r²SCAN gives Mo2GaN (space group P63/mmc) a volume of 12.7 A^3/atom.
r²SCAN predicts that CaCu4S3 (space group R-3m, rhombohedral) has a volume of 15.9 A^3/atom.
r2SCAN+rVV10 gives PbLaS (space group P4/nmm, tetragonal) a volume of 27.6 A^3/atom.
r²SCAN predicts that Li3Ba3Lu2BiO9 (space group C2221, orthorhombic) has a volume of 14.6 A^3/atom.
r²SCAN gives Ac3O4 (space group P-3m1) a volume of 20.3 A^3/atom.
HSE06 predicts that La4Mg3W3O18 (space group P-3) has a volume of 12.9 A^3/atom.
PBEsol predicts that ScHf3N4Te2 (space group P-3m1, trigonal) has a volume of 16.2 A^3/atom.
When KNdS2 (R-3m) is measured, the volume is 27.39 Å³/atom (301 K, diffraction). r2SCAN+rVV10 predicts that KNdS2 (space group R-3m) has a volume of 27.4 A^3/atom.
r²SCAN gives Pt3CuSn4 (space group P-3m1, trigonal) a volume of 19.9 A^3/atom.
r2SCAN+U gives MnFeSnSb2(PO4)6 (space group P1) a volume of 12.8 A^3/atom.
PBEsol gives Ni2CuSi (space group I4/mmm, tetragonal) a volume of 10.7 A^3/atom.
r2SCAN+rVV10 gives Li31ZnO(CN2)15(OH) (space group Cm, monoclinic) a volume of 11.5 A^3/atom.
Measurements on GaN (P63mc) find a volume of 11.52 Å³/atom (diffraction). r²SCAN predicts that zincblende GaN has a volume of 11.4 A^3/atom.
r²SCAN predicts that Sr6CaMg4O5N4 (space group R-3m, rhombohedral) has a volume of 15.4 A^3/atom.
r2SCAN+U predicts that Na3Dy4Cu24AuO32 (space group Im-3) has a volume of 10.7 A^3/atom.
r²SCAN predicts that CdIn2Se2S2 (space group F-43m, cubic) has a volume of 25.0 A^3/atom.